{"formula": "stannite Cu2MnSnS4", "sg": "I-42m", "xc": "PBEsol", "average DOS within approximately ±0.2 eV of the Fermi level [states/eV per atom]": 0.132, "spin polarisation of the electronic states near the Fermi level [%]": 18.93, "maximum site-projected spin moment [Bohr magnetons]": 3.983, "observed": "ordered moment 4.28 μB (for Mn, at 2 K, by neutron diffraction, on a single crystal)"}
{"formula": "tetragonal SnSiO4", "sg": "I-4, no. 82", "xc": "PET-MAD-S 1.6 (machine-learned potential)", "V/N [Å3/atom]": 18.1}
{"formula": "orthorhombic InBAsSb", "sg": "Pmm2, no. 25", "xc": "PBEsol", "average DOS within approximately ±0.2 eV of the Fermi level [states/eV per atom]": 0.459, "mean Fermi velocity ⟨vF⟩ [10⁵ m/s]": 6.423}
{"formula": "tetragonal Cs2LiInCl6", "sg": "P4/mmm, no. 123", "case": "+2.4% uniaxial strain parallel to [110]", "xc": "PBEsol", "computed min. direct gap [eV]": 1.174}
{"formula": "tetragonal Hf3TiO8", "sg": "P-4m2, no. 115", "case": "at 16 GPa", "xc": "PBE", "unit-cell parameter a [Å]": 3.489, "lattice constant c [Å]": 10.07, "ρ [g/cm3]": 9.630, "nearest-neighbor distance averaged over all atoms [Å]": 2.022, "d_min(Hf–first shell) [Å]": 2.029, "longest Hf–X distance (X = first-shell neighbor) [Å]": 2.040}
{"formula": "MnFe2Al", "sg": "I4/mmm", "case": "+1.5% biaxial strain in the (100) plane, other dimensions held", "xc": "LDA", "maximum site-projected spin moment [Bohr magnetons]": 2.098}
{"formula": "MgZn4S4Se", "sg": "R3m", "case": "+1.5% uniaxial strain along [1-100], other dimensions held", "xc": "PBEsol", "electron effective mass m* [m_e]": 0.16}
{"formula": "trigonal AuCuSn2", "sg": "P3m1, no. 156", "case": "-3.6% equibiaxial strain in (0001)", "xc": "CHGNet 0.3.0 (machine-learned potential)", "energy relative to the unstrained structure [meV atom⁻¹]": 8.844, "half-trace of the in-plane stress tensor (compression negative) [GPa]": -1.657}
{"formula": "rhombohedral AlB3N2As2", "sg": "R3m, no. 160", "xc": "revTPSS", "average DOS within approximately ±0.2 eV of the Fermi level [states/eV per atom]": 0.039}
{"formula": "tetragonal Co4NiAl5", "sg": "P4/m, no. 83", "case": "-3.6% equibiaxial strain in (001)", "xc": "PBE", "magnetic moment [μ_B/atom]": 0.00}
{"formula": "tetragonal ReTcO6", "sg": "P4/mmm, no. 123", "xc": "PBEsol", "formation enthalpy [eV/atom]": -1.59}
{"formula": "AuCu3-type YIn3", "sg": "Pm-3m, no. 221", "xc": "r2SCAN", "remark": "doubtful", "mean Fermi velocity ⟨vF⟩ [10⁵ m/s]": 6.780}
{"formula": "Zr2SSe2Te", "case": "freestanding sheet", "xc": "PBEsol", "unit-cell parameter a [Å]": 3.730, "unit-cell edge length b [Å]": 6.494, "nearest-neighbor distance averaged over all atoms [Å]": 2.640, "separation of the outermost nuclei along the surface normal [Å]": 3.498, "d_min(Se–first shell) [Å]": 2.647, "longest Se–X distance (X = first-shell neighbor) [Å]": 2.694}
{"formula": "monoclinic CaMn4O7", "sg": "C2/c, no. 15", "xc": "r2SCAN", "maximum site-projected spin moment [Bohr magnetons]": 3.850}
{"formula": "CoNi2Cu2", "sg": "R3m", "case": "+0.75% biaxial strain in the (0001) plane", "xc": "PBEsol", "average DOS within approximately ±0.2 eV of the Fermi level [states/eV per atom]": 0.975, "spin polarisation of the electronic states near the Fermi level [%]": -52.41, "maximum site-projected spin moment [Bohr magnetons]": 1.655, "energy relative to the unstrained structure [meV atom⁻¹]": 1.578, "half-trace of the in-plane stress tensor (compression negative) [GPa]": 3.032}
{"formula": "Cd2In3ScO8", "sg": "R-3m", "xc": "PBEsol", "ρ [g/cm3]": 6.421, "nearest-neighbor distance averaged over all atoms [Å]": 2.157, "unit-cell parameter a [Å]": 6.501, "lattice constant c [Å]": 15.74, "Sc-site bond length averaged over the 6 nearest neighbours [Å]": 2.131}
{"formula": "tetragonal ZrNbO4", "sg": "P-4m2, no. 115", "case": "+0.75% equibiaxial strain in (001)", "xc": "r2SCAN", "remark": "doubtful: the average over energy may be far from the value at the Fermi level itself, and can even change the other way", "average DOS within approximately ±0.2 eV of the Fermi level [states/eV per atom]": 0.646}
{"formula": "tetragonal Fe2Sb", "sg": "P4/nmm, no. 129", "xc": "PBE", "magnetic moment [μ_B/atom]": 1.60}
{"formula": "tetragonal GaH2F", "sg": "P4/mmm, no. 123", "xc": "PET-MAD-S 1.6 (machine-learned potential)", "bulk modulus [GPa]": 74}
{"formula": "tetragonal silicon(IV) oxide (SiO2)", "sg": "I-4, no. 82", "case": "-0.75% equibiaxial strain in (110)", "xc": "PBE", "computed VBM–CBM gap [eV]": 5.68, "observed": "unstrained SiO2 (phase not stated): band gap 9.0 eV (300 K)"}
{"formula": "SbAsSe2Te", "case": "freestanding sheet", "xc": "HSE06", "remark": "doubtful", "IP [eV]": 5.03}
{"formula": "rhombohedral Hf3Nb2N5", "sg": "R-3m, no. 166", "case": "at 6 GPa", "xc": "r2SCAN", "relative volume variation [%]": -1.902}
{"formula": "monoclinic InAlGa2O6", "sg": "Cm, no. 8", "case": "+3.6% uniaxial strain parallel to [100]", "xc": "r2SCAN0", "computed VBM–CBM gap [eV]": 4.91}
{"formula": "CdBrI", "case": "freestanding sheet", "xc": "WC", "remark": "without LO-TO splitting", "ω_max(Γ) [cm-1]": 171}
{"formula": "orthorhombic La2Co2Sn", "sg": "Cmce, no. 64", "xc": "PBE", "maximum site-projected spin moment [Bohr magnetons]": 0.000}
{"formula": "WMoSe4", "case": "freestanding sheet, biaxial in-plane strain ε = +0.5%", "xc": "Stillinger-Weber (force field)", "energy relative to the unstrained structure [meV atom⁻¹]": 0.671, "average in-plane stress σ2D (+ tensile, − compressive) [N/m]": 0.696}
{"formula": "rhombohedral TaVMoC2", "sg": "R3m, no. 160", "case": "+3% uniaxial strain parallel to [1-100]", "xc": "PBE", "average DOS within approximately ±0.2 eV of the Fermi level [states/eV per atom]": 0.664, "energy relative to the unstrained structure [meV atom⁻¹]": 10.40, "σ_uniaxial (tensile > 0) [GPa]": 9.710}
{"formula": "trigonal In2AlN2As", "sg": "P3m1, no. 156", "xc": "PET-OMat-S (machine-learned potential)", "remark": "doubtful: the cell is unstable against strain in DFT", "elastic stiffness coefficient c11 [GPa]": 134.5, "elastic stiffness coefficient c12 [GPa]": 69.39, "elastic stiffness coefficient c13 [GPa]": 26.17, "elastic stiffness coefficient c33 [GPa]": 97.21, "elastic stiffness coefficient c44 [GPa]": -21.23}
{"formula": "ScAlO3", "sg": "I4/mcm", "case": "at 3 GPa", "xc": "rigid-ion Morse (force field)", "V/N [Å3/atom]": 9.7, "observed": "ScAlO3 (Pnma) at ambient pressure: volume 9.30 Å³/atom (293 K, diffraction)"}
{"formula": "monoclinic MgHg5O6", "sg": "Cm, no. 8", "xc": "MACE-MPA-0 (machine-learned potential)", "formation enthalpy [eV/atom]": -0.71}
{"formula": "Y2ScGaO6", "sg": "R3", "xc": "r2SCAN", "remark": "doubtful", "orientationally averaged effective hole mass (harmonic average) [m_e]": 2.078}
{"formula": "HfZrO4", "sg": "P21", "xc": "MACE-MPA-0 (machine-learned potential)", "V/N [Å3/atom]": 12.0}